Calculated properties

crystal & symmetry & theory & result & observed \\
\hline
Re$_{3}$CO & P$\bar{3}$m1 & DFT-r2SCAN & energy of formation -0.53 eV/atom & - \\
Sn$_{3}$Zn$_{2}$CdN$_{6}$ & C222 & DFT-HSE06 & computed band gap 0.82 eV & - \\
PtFe & P4/nmm & DFT-r2SCAN & net moment 1.73 μB/atom & PtFe (P4/mmm): net moment = 1.7 μB/atom \\
AlNi$_{2}$NaO$_{6}$ & C2/m & DFT-r2SCAN & net moment 0.00 μB/atom & - \\
Th$_{2}$LiN$_{3}$ & Immm & DFT-HSE06 & computed band gap 0.19 eV & - \\
Fe2O(NO3)4 & C2/c & r2SCAN+U+rVV10 & largest atomic moment 3.71 μB; magnetisation 0.00 T; lead of parallel spins over the best other order -155 meV per magnetic atom & - \\
Bi2Zr6O15 & P21 & DFT-r2SCAN & volume 12.9 Å³/atom & - \\
D03 Mg$_{3}$Nd & - & DFT-r2SCAN & shear modulus 30 GPa; Young's modulus 72 GPa & - \\